optB88-vdW gives NaLuO2 in I41/amd (+2.25% biaxial strain in the (001) plane) an average volume per atom of 13.3 A^3/atom.
PET-MAD-S 1.6 (machine-learned potential) predicts that CsCl-type MgSc (-1% uniaxial strain along [110]) has an average volume per atom of 23.2 A^3/atom.
DFT-PBEsol predicts that Cu2InGaO4 in #164 has an average volume per atom of 12.3 A^3/atom.
DFT-PBE gives zinc-blende AlP (+1.2% biaxial strain in the (110) plane) an average volume per atom of 21.3 A^3/atom.
rigid-ion Morse (force field) gives diopside (CaMgSi2O6) (+2% biaxial strain in the (001) plane) an average volume per atom of 11.6 A^3/atom. Measurements on unstrained CaMgSi2O6 (C2/c) find a volume of 10.97 Å³/atom (diffraction).
MACE-MPA-0 (machine-learned potential) gives MgZnSn2O6 in #146 an average volume per atom of 11.8 A^3/atom.
DFT-PBE predicts that PbCdSnTe3 in #8 (+1.5% uniaxial strain along [100]) has an average volume per atom of 33.6 A^3/atom.
DFT-PBE predicts that hexagonal WC (at 4 GPa) has an average volume per atom of 10.4 A^3/atom. Experimentally, WC (P-6m2) at ambient pressure has a volume of 10.32 Å³/atom (diffraction).